Simulation summary

compound; symmetry; case; experiment; method; remark; result
Sn3O4; P2_1/c; biaxial ε∥ = +1.2%, (100) plane; Sn3O4 (monoclinic, P21/c): highest zone-centre phonon 700 cm⁻¹ (film, 295 K, Raman); rVV10; without LO-TO splitting; highest Γ-point phonon frequency 637 cm⁻¹
Cs2MgGeCl6; Fm-3m; -; -; GGA-PBEsol; -; electron effective mass m* 0.42 mₑ
ordered MgAuAl0.5Ga0.5; P-4m2; -; -; SCAN; -; DOS within ~0.4 eV of EF 0.370 states/eV per atom
half-Heusler TaRhSn; -; -; -; PBE0; -; calculated band gap 2.35 eV
ordered AlP0.5As0.25Sb0.25; I-4; -; -; HSE; -; heat of formation -0.56 eV atom⁻¹
Cu2CdSnS2TeSe; P1; -; -; r2SCANh; doubtful: it includes the strain energy of another functional's geometry; energy relative to the composition-weighted average of Cu2CdSnS2Se2 and Cu2CdSnS2Te2 in their C2 forms 5.663 meV/atom
IrRhCdIn; F-43m; -; -; PET-OMat-S (machine-learned potential); -; heat of formation -0.10 eV atom⁻¹
ordered Cs0.5Li0.5ZnP; P-3m1; -; -; WC; doubtful: it includes the strain energy of another functional's geometry; heat of formation -0.46 eV atom⁻¹
Ca2Zn3STe4; R3m; -; -; r²SCAN; without LO-TO splitting; highest Γ-point phonon frequency 297 cm⁻¹
gamma-MoC; P-6m2; biaxial ε∥ = +2%, (10-10) plane; -; DFT-LDA; -; "DOS within ~0.2 eV of EF 0.217 states/eV per atom; average band velocity magnitude at EF 5.457 10⁵ m/s; ΔE vs. the undeformed cell 20.50 meV/atom; mean biaxial stress (tension positive) 15.99 GPa"
Sr2CuO2I; R-3m; -; -; TASK; -; electron effective mass m* 1.04 mₑ
Ba5Sb2OTe; P4/mmm; on the lattice of Ba5Sb2OSe; -; TASK; -; calculated minimum direct band gap 1.617 eV
HfPtZn; P21/m; -; -; TM; -; DOS within ~0.4 eV of EF 0.428 states/eV per atom
Y6P3TeS2; C2/m; +3.38% [100]/[010] shear strain; -; PET-OMAD-S (machine-learned potential); without LO-TO splitting; highest Γ-point phonon frequency 356 cm⁻¹
ordered MgS0.2Se0.8; R3m; -; -; r²SCAN; -; heat of formation -1.50 eV atom⁻¹
Mg2ZnO3; I4/mmm; uniaxial strain ∥ [110]: +2.4%; -; GGA-PBEsol; -; mean atomic volume 9.6 A^3/atom